Formula; Space group; Case; measured; Functional; Remark; ΔHf [eV per atom]
LuCoSi2 (lutetium cobalt silicide); Immm; -; -; DFT (PBE); -; -0.73
Pb3Ge5 (lead germanide); P3m1; -; -; r2SCAN meta-GGA; doubtful: it includes the strain energy of another functional's geometry; 0.24
LuGaO3 (lutetium gallium oxide); C2/m; -; -; DFT-LDA; doubtful: it includes the strain energy of another functional's geometry; -2.88
CuTaTe3 (copper tantalum telluride); Amm2; -; -; PET-OMAD-S (machine-learned potential); -; 0.08
SnPt3S4 (tin platinum sulfide); Pmmm; -; -; DFT (PBE); doubtful: it includes the strain energy of another functional's geometry; -0.30
AgAu2; Cmmm; -; -; PBE+D3(BJ); doubtful: it includes the strain energy of another functional's geometry; 0.02
rutile-type SiO2; -; -; formation enthalpy = -874.4 kJ/mol (stishovite, 298 K); r2SCAN+D3(BJ); doubtful: it includes the strain energy of another functional's geometry; -2.86
MnZnCo4O8 (manganese zinc cobalt oxide); F-43m; -; -; PBE+U; -; -1.55
TaMoC2 (tantalum molybdenum carbide); P-3m1; -; -; PET-OMAD-S (machine-learned potential); -; -0.20
In6Se7 (indium selenide); P21/m; -; -; DFT (PBEsol); -; -0.48
HfZrNbS6; P3m1; -; -; PBE+D3(BJ); -; -1.46
Ga3O4 (gallium oxide); Fd-3m; -; -; DFT (PBE); -; -1.58
CuTe (copper telluride); Fm-3m; -; CuTe (Pmmn): formation enthalpy = -23.5 kJ/mol (give or take 0.016, at 298 K, from the electromotive force of cells); DFT (PBEsol); -; 0.01
intermetallic GaPb3; Fm-3m; -; -; PET-OMat-S (machine-learned potential); -; 0.08
Li2MgPb; P63/mmc; -; -; r2SCAN meta-GGA; -; -0.29
tetragonal PbTiO3; -; -; formation enthalpy = -1191 kJ/mol (single crystal, 298 K, Knudsen effusion mass spectrometry with DSC heat capacities); rVV10; doubtful: it includes the strain energy of another functional's geometry; -2.55
SiGe2Sb4; P21/m; -; -; DFT-LDA; -; 0.34
Lu4O3Te3; Cm; -; -; DFT (PBE); -; -2.42
ScInGa2O6 (scandium indium gallium oxide); P3m1; -; -; DFT (PBEsol); -; -2.19
ZnCo2O4 (zinc cobalt oxide); Fd-3m; -; -; PBE+U; -; -1.53
CeAuSb2; P4/nmm; -; -; DFT-LDA; doubtful: it includes the strain energy of another functional's geometry; -0.71
ZrSiC2; P3m1; P3m1 order with 25% unlike pairs; -; DFT (PBEsol); -; -0.05
SbNbP2Cl2; P3m1; -; -; PBE+D3(BJ); -; -0.31
NbOsCo3Cu3; P-4m2; -; -; DFT (PBEsol); -; 0.23
ordered Ta0.5Nb0.5N; Imm2; -; -; optB88-vdW; -; -1.56
HfMo2N3 (hafnium molybdenum nitride); P-6m2; -; -; WC; doubtful: it includes the strain energy of another functional's geometry; -0.85
intermetallic Nd6Co2Sn; Immm; -; -; DFT (PBE); -; -0.23
CuGe2SnTe5; P3m1; -; -; DFT-LDA; doubtful: it includes the strain energy of another functional's geometry; -0.05
Hg2Sb2Te5; P3m1; P3m1 order with 29% unlike pairs; -; r2SCAN meta-GGA; doubtful: it includes the strain energy of another functional's geometry; -0.05
PtFe2; C2/m; -; -; DFT-LDA; doubtful: it includes the strain energy of another functional's geometry; 0.03
ordered Hf1.5Ti1.5C2; P3m1; -; -; DFT-LDA; doubtful: it includes the strain energy of another functional's geometry; -0.74
AlB2N2As; Cm; -; -; DFT (PBEsol); -; -0.66